PbBi (P4/mmm), (110) surface plane, 5.0 Å thick film / r²SCAN / DOS within ~0.2 eV of EF 0.441 states/eV per atom
Sr2NCl (R-3m), under +1% of biaxial strain in the (0001) plane / PBEsol / length of lattice vector a 3.892 angstrom / c-axis lattice parameter 20.76 angstrom; vs experiment: unstrained Sr2NCl (R-3m): a = 3.889, c = 20.898 Å (diffraction)
Al2InGaTe3Se (Immm) / WC / DOS within ~0.4 eV of EF 0.379 states/eV per atom
CrB-type NiB, neutral vacancy on the B sublattice (V(B)), 24 atoms per supercell / PBEsol / DOS within ~0.4 eV of EF 0.350 states/eV per atom
alpha-GeTe (R3m), (11-20) surface, 8.4 Å film / PBE / average nearest-neighbour interatomic distance 2.811 angstrom / film thickness (nucleus to nucleus) 6.546 angstrom / closest atom–atom distance 2.811 angstrom
rock-salt NaCl (Fm-3m), (110) surface, 4.0 Å film / PBEsol / theoretical Eg (direct) 4.546 eV; vs experiment: bulk NaCl (rocksalt, Fm-3m): band gap 8.4 eV (80 K, direct, Γ15(3/2)-Γ1 interband threshold, optical absorption)
MnFeNi (P3m1) / PBEsol / theoretical E_gap 0.00 eV
ScGaAl2N4 (Cm), (010) surface plane, 6.5 Å thick film / PBE / theoretical Eg (direct) 2.358 eV
InAl2AsSb2 (P3m1), (11-20) surface, 6.6 Å film / PBE / average nearest-neighbour interatomic distance 2.630 angstrom / film thickness (nucleus to nucleus) 5.314 angstrom / closest atom–atom distance 2.485 angstrom
FeI2 (P-3m1) / LDA / net spin moment 1.33 μ_B/atom
BaSrSi2N4 (Cmc2_1) / PBEsol / avg. distance from Sr to its 6 NNs 2.786 angstrom
Pb3Hf2TiO9 (Cm) / WC (remark: doubtful: it includes the strain energy of another functional's geometry) / E_f -2.49 eV/atom